{"compound": "MoPAs", "space_group": "Cmc21", "system": "biaxially strained by -1.5% in the (001) plane", "method": "DFT-r2SCAN", "longest P–X distance (X = first-shell neighbor) [Å]": 2.486, "strain perpendicular to the (001) plane [%]": 1.074}
{"compound": "Ba2SeS2", "space_group": "C2/m", "method": "DFT-PBEsol", "remark": "doubtful: the cell and its end members may not have kept one structure", "enthalpy of mixing ΔH_mix from the P-1 end members Ba2Se3 and Ba2S3 [meV per atom]": -37.58}
{"compound": "NaMoTl2F6", "space_group": "Fm-3m", "method": "DFT-HSE06", "unit-cell parameter a [Å]": 8.711, "density ρ [g/cm³]": 6.447, "⟨dNN⟩ [Å]": 2.284, "shortest Na nearest-neighbour distance [Å]": 2.302, "longest Na–X distance (X = first-shell neighbor) [Å]": 2.302, "experimental value": "a = 8.64 Å (powder, X-ray diffraction), density = 6.45 g/cm³ (elpasolite, powder)"}
{"compound": "Mn4STe3", "space_group": "R3m", "system": "at the lattice parameters of Zn4STe3", "method": "DFT-HSE06", "magnetic moment per atom [μ_B/atom]": 2.50}
{"compound": "HgGaSe2", "space_group": "R-3m", "method": "vdW-DF-C09", "remark": "without LO-TO splitting", "maximum zone-center phonon frequency (no LO-TO splitting) [cm-1]": 173}
{"compound": "In", "space_group": "I4/mmm", "method": "mBEEF", "mean atomic volume [Å³ per atom]": 25.9, "experimental value": "volume = 25.49 Å³/atom (diffraction)"}
{"compound": "AgCuZn4", "space_group": "P4/mmm", "method": "MACE-MPA-0 (machine-learned potential)", "mean atomic volume [Å³ per atom]": 17.6}
{"compound": "Ag2ZnSiSe4", "space_group": "I-42m", "system": "at the lattice parameters of Ag2ZnSiS4", "method": "DFT-r2SCAN", "lowest zone-center optical phonon frequency (negative if imaginary) [cm-1]": -27.42, "average electronic part of the relative permittivity": 7.290, "mean long-wavelength refractive index": 2.700}
{"compound": "pyrite-type SiN2", "system": "biaxially strained by +2.4% in the (001) plane", "method": "DFT-r2SCAN", "lowest zone-center optical phonon frequency (negative if imaginary) [cm-1]": 395.2, "average electronic part of the relative permittivity": 5.325, "mean long-wavelength refractive index": 2.308}
{"compound": "TaAu", "space_group": "P4/nmm", "system": "2:2 superlattice", "method": "DFT-PBEsol", "out-of-plane (c-axis) ρλ product [10⁻¹⁶ Ω m²]": 18.50}
{"compound": "Cu2CdSiS2Te2", "space_group": "Fmm2", "method": "DFT-r2SCAN", "theoretical Eg (direct) [eV]": 0.691}
{"compound": "Gd2BiO2", "space_group": "I4/mmm", "system": "+0.5% uniaxial strain parallel to [001]", "method": "MACE-MPA-0 (machine-learned potential)", "lowest zone-center optical phonon frequency (negative if imaginary) [cm-1]": 48.38}
{"compound": "Li3NbS4", "space_group": "P-43m", "method": "DFT-r2SCAN", "remark": "without LO-TO splitting", "maximum zone-center phonon frequency (no LO-TO splitting) [cm-1]": 485}
{"compound": "Ga3SbAs2", "space_group": "I-4m2", "method": "DFT-PBEsol", "lowest zone-center optical phonon frequency (negative if imaginary) [cm-1]": 55.86, "mean κ_lat (T = 300 K) [W/(m·K)]": 19.24, "in-plane (⊥ c) lattice thermal conductivity at 300 K [W/(m·K)]": 20.81, "directionally averaged lattice thermal conductivity at 300 K without isotope scattering [W/(m·K)]": 19.59}
{"compound": "HfMoS2Te2", "space_group": "P3m1", "method": "TM", "density of electronic states g(E) within roughly 0.2 eV on either side of the Fermi level [states/eV per atom]": 0.382}
{"compound": "Cs3Au2Br", "space_group": "P4/mmm", "method": "MACE-MPA-0 (machine-learned potential)", "GH [GPa]": 5.84, "E_Hill [GPa]": 15.02, "C11 [GPa]": 22.68, "C12 [GPa]": 5.69, "C13 [GPa]": 6.97, "C33 [GPa]": 21.10}
{"compound": "CuAgAl2S2Se2", "space_group": "P1", "method": "DFT-HSE06", "theoretical Eg (direct) [eV]": 2.604}
{"compound": "Cd4Zn2Se5Te", "space_group": "P3m1", "system": "at 2 GPa", "method": "DFT-HSE06", "theoretical energy band gap [eV]": 0.78}
{"compound": "PbSi3", "space_group": "C2/m", "system": "at the lattice parameters of GeSi3", "method": "DFT-HSE06", "theoretical energy band gap [eV]": 0.00}
{"compound": "HfZrV2Si2", "space_group": "I4mm", "method": "PET-MAD-S 1.6 (machine-learned potential)", "remark": "without LO-TO splitting", "maximum zone-center phonon frequency (no LO-TO splitting) [cm-1]": 375}
{"compound": "Ti3Mn2Fe", "space_group": "P4/mmm", "system": "biaxially strained by -1.5% in the (001) plane", "method": "DFT-r2SCAN", "remark": "doubtful", "lowest zone-center optical phonon frequency (negative if imaginary) [cm-1]": 62.94}
{"compound": "VW3", "space_group": "Immm", "method": "SOGGA", "density of electronic states g(E) within roughly 0.2 eV on either side of the Fermi level [states/eV per atom]": 0.412, "average Fermi velocity [10⁵ m/s]": 7.037, "relative energy vs. the Fm-3m polymorph [meV per atom]": 5.66}
{"compound": "IrCuAl4", "space_group": "P4/mcc", "method": "PET-MAD-S 1.6 (machine-learned potential)", "enthalpy of formation [eV per atom]": -0.39}
{"compound": "Cd3ZnS3Se", "space_group": "R3m", "method": "DFT-PBEsol", "remark": "doubtful", "static dielectric constant ε0": 10.1}
{"compound": "Pb2SSe2Te", "space_group": "P3m1", "method": "r2SCAN+rVV10", "enthalpy of formation [eV per atom]": -0.16}
{"compound": "Ba2OsInO6", "space_group": "Fm-3m", "method": "DFT-PBEsol", "remark": "not the ground state; without LO-TO splitting", "maximum zone-center phonon frequency (no LO-TO splitting) [cm-1]": 791}
{"compound": "Cs2Pd3Se4", "space_group": "Fmmm", "system": "at the lattice parameters of Cs2Ni3Se4", "method": "DFT-HSE06", "⟨dNN⟩ [Å]": 2.697, "mean bond length between the Pd site and its 4 nearest neighbours [Å]": 2.442}
{"compound": "MoSi2-type Au2Al", "system": "(110)-plane biaxial strain: +3%, cell clamped out of plane", "method": "r2SCAN+SOC", "density of electronic states g(E) within roughly 0.2 eV on either side of the Fermi level [states/eV per atom]": 0.231, "average Fermi velocity [10⁵ m/s]": 11.91, "E(ε) − E(0) [meV per atom]": 28.20, "mean in-plane normal stress in the tension-positive convention [GPa]": 8.286}
{"compound": "CsGaTe2", "space_group": "C2", "method": "r2SCAN+D3(BJ)-ATM", "theoretical energy band gap [eV]": 1.93}
{"compound": "full-Heusler Ba2AuSb", "method": "DFT-r2SCAN", "unit-cell parameter a [Å]": 8.265, "density ρ [g/cm³]": 6.981, "⟨dNN⟩ [Å]": 3.579}
{"compound": "sulvanite-type Cu3VTe4", "method": "vdW-DF", "enthalpy of formation [eV per atom]": -0.15}
{"compound": "Na2ZnO2", "space_group": "R-3m", "system": "on the lattice of Na2NiO2", "method": "DFT-r2SCAN", "⟨dNN⟩ [Å]": 2.140, "mean bond length between the Zn site and its 6 nearest neighbours [Å]": 2.130}